{"formula": "PuTl7", "sg": "Fm-3m", "case": "(111) surface", "xc": "RPBE", "remark": "relaxed again to a volume 9% larger than its try's", "DFT-RPBE adsorption energy E_ads of H [eV]": 0.25}
{"formula": "Al2EuSe4", "sg": "Cccm, orthorhombic", "xc": "HSE06", "computed smallest valence-to-conduction band separation at the same k-point [eV]": 3.17}
{"formula": "Tc2ReTi3", "sg": "P4/mmm, tetragonal", "xc": "r2SCAN", "crystallographic density Dx [g/cm3]": 9.81, "decomposition energy ΔEd (compound minus competing phases) [meV/atom]": 15, "cohesive energy [eV/atom]": 6.18, "density of states at the Fermi energy [per eV per atom]": 0.75}
{"formula": "Ag5Sr", "sg": "P6/mmm, hexagonal", "case": "compare: elements", "xc": "RPBE", "GGA-RPBE atomic volume [Å³/atom]": 23.43, "energy of formation E_f at the RPBE level [eV/atom]": -0.200, "measured": "volume 21.29 Å³/atom (diffraction)"}
{"formula": "Aurivillius-phase Ta2Bi2BaO9", "sg": "I4/mmm, tetragonal", "xc": "r2SCAN", "magnetic moment [μB per atom]": 0.00}
{"formula": "Ge7MoTe16", "sg": "C2, monoclinic", "xc": "r2SCANh", "enthalpy of formation [eV/atom]": -0.02}
{"formula": "IrAg3La2Ca3F18", "sg": "Pm, monoclinic", "xc": "PBE0", "computed band gap [eV]": 4.70}
{"formula": "Pd2Rh", "sg": "I4/mmm, tetragonal", "xc": "r2SCAN", "modulus of rigidity [GPa]": 89, "Young's modulus [GPa]": 232}
{"formula": "Ga2Se3", "sg": "P-3m1, trigonal", "xc": "r2SCAN+rVV10", "E_exf per unit area [meV/Å^2]": 19.2}
{"formula": "Lu6WO12", "sg": "R-3", "case": "Ti on Lu's site", "xc": "the study of a defect in HSE06 (with r2SCAN's lattice and size correction)", "HSE06 donor ionization energy [eV]": 0.98, "HSE06 depth of the defect's deepest level from the nearer band edge [eV]": 0.98}
{"formula": "Hf2Ba3O7", "sg": "I4/mmm, tetragonal", "xc": "r2SCAN", "elongation of the Wulff shape": 1, "flatness of the Wulff construction": 1.79, "area fraction of the dominant facet family in the Wulff shape [%]": 47, "mean specific surface energy of the Wulff polyhedron [J/m²]": 0.89, "formation energy E_f of 5 nm NPs [eV/atom]": -3.397, "Wulff crystal sphericity": 0.847}
{"formula": "Ga2RhHf", "sg": "I4mm, tetragonal", "xc": "r2SCAN", "surface energy for the energetically favored orientation and termination [J/m²]": 1.35, "work function of the most stable termination of the lowest-energy surface [eV]": 4.13}
{"formula": "SnPrGe", "sg": "Cmcm, orthorhombic", "xc": "r2SCAN+rVV10", "enthalpy of formation [eV/atom]": -0.75}
{"formula": "Ni2N(211) surface", "sg": "P4/mmm, tetragonal", "case": "spin-unpolarized", "xc": "r2SCAN", "surface energy σ [J/m²]": 1.50}
{"formula": "Sn2BeMgAs4", "sg": "I-4, tetragonal", "xc": "r2SCAN+rVV10", "crystallographic density Dx [g/cm3]": 4.82, "decomposition energy ΔEd (compound minus competing phases) [meV/atom]": 23, "cohesive energy [eV/atom]": 3.41}
{"formula": "Zr3Si", "sg": "P42/n", "xc": "r2SCAN, at 300 K with vibrations", "V(300 K) from r2SCAN with phonon contributions [Å³/atom]": 20.83}
{"formula": "ZnTb4Se3", "sg": "I4/mmm, tetragonal", "case": "face: (0 0 1)", "xc": "a learned potential, on slabs that it relaxed and DFT didn't", "weighted surface energy ⟨γ⟩ from the Wulff construction (slabs optimised with an ML potential, not with DFT) [J/m²]": 0.89, "relative area of the predominant {hkl} family on the equilibrium crystal shape (ECS), from MLIP-optimized slabs without DFT reoptimization [%]": 61, "equilibrium crystal shape (ECS) flatness (slabs relaxed by ML potential, not DFT)": 1.01, "elongation of the Wulff polyhedron based on surface slabs relaxed by a machine-learned force field instead of DFT": 1, "Wulff shape sphericity (MLIP-relaxed slabs, no DFT relaxation)": 0.83, "relative area of the {001} form in the equilibrium morphology (slabs optimised with a machine-learning force field, not by DFT) [%]": 30.3}
{"formula": "Th2AsTe2", "sg": "P-3m1, trigonal", "xc": "r2SCAN+rVV10", "compression modulus [GPa]": 34}
{"formula": "RhHo2Ge2(20-1) surface", "sg": "C2/m, monoclinic", "xc": "r2SCAN", "WF [eV]": 2.98}
{"formula": "CaHf2OsIr2", "sg": "P-3m1", "xc": "r2SCAN", "compression modulus [GPa]": 176}
{"formula": "Zn2MgS3", "sg": "Cmc2_1, orthorhombic", "xc": "r2SCAN", "electronic part of the relative permittivity at the r²SCAN level": 4.77}
{"formula": "CuSbSe", "sg": "Pnma", "xc": "r2SCAN+rVV10", "crystallographic density Dx [g/cm3]": 6.00, "decomposition energy ΔEd (compound minus competing phases) [meV/atom]": 19, "cohesive energy [eV/atom]": 3.36}
{"formula": "Fe3Co5", "sg": "Cmmm", "xc": "the RPA on formation and cohesion (on r2SCAN's orbitals)", "RPA cohesive energy [eV/atom]": 4.28}
{"formula": "Y2Zn3", "sg": "Immm", "xc": "r2SCAN", "modulus of rigidity [GPa]": 33, "Young's modulus [GPa]": 85}
{"formula": "CuMg2(130) surface", "sg": "Fddd, orthorhombic", "xc": "r2SCAN", "WF [eV]": 3.83}
{"formula": "HfNbO4", "sg": "C2/m", "case": "(201) surface", "xc": "r2SCAN", "surface energy σ [J/m²]": 1.04}
{"formula": "Li2PdSb", "sg": "F-43m", "case": "(110) surface", "xc": "r2SCAN+rVV10", "WF [eV]": 4.18}
{"formula": "In3SnO6", "sg": "R-3", "case": "(0001) surface", "xc": "r2SCAN", "surface energy σ [J/m²]": 0.45}
{"formula": "La4Bi2Te", "sg": "I-42d", "case": "(112) surface", "xc": "r2SCAN", "surface energy σ [J/m²]": 0.79}
{"formula": "cubic SrTiO3", "sg": "Pm-3m", "xc": "r2SCAN+U", "atomic volume [Å³/atom]": 12.0, "measured": "volume 11.91 Å³/atom (diffraction)"}
{"formula": "Sr2Mg12Ag7", "sg": "P-6", "xc": "r2SCAN+rVV10", "elongation of the Wulff shape": 1.04, "flatness of the Wulff construction": 1, "area fraction of the dominant facet family in the Wulff shape [%]": 49, "mean specific surface energy of the Wulff polyhedron [J/m²]": 0.873, "formation energy E_f of 5 nm NPs [eV/atom]": 0.011, "Wulff crystal sphericity": 0.96}
{"formula": "Hf8CN4", "sg": "R-3m, rhombohedral", "xc": "r2SCAN", "atomic volume [Å³/atom]": 14.4}